CHGNet 0.3.0+D3(BJ) (machine-learned potential) gives wurtzite CdS a mean atomic volume of 25 Å³ per atom. As measured, CdS (P63mc) has a volume of 25.12 Å³/atom (diffraction).
PET-OMat-S+D3(BJ) (machine-learned potential) predicts that SSeSi (P3m1) (with the lattice vectors of GeSSe) has a bulk modulus of 17 GPa.
PBE+D3(BJ) predicts that Al5As6Ga (Pmm2) ((001) biaxial strain, ε∥ = +3%, ε⊥ = 0) has a calculated VBM–CBM gap of 0.9 eV.
DFT (PBEsol) predicts that N2STi2 (Cmc2_1) (external pressure of 2 GPa) has a mean atomic volume of 17 Å³ per atom.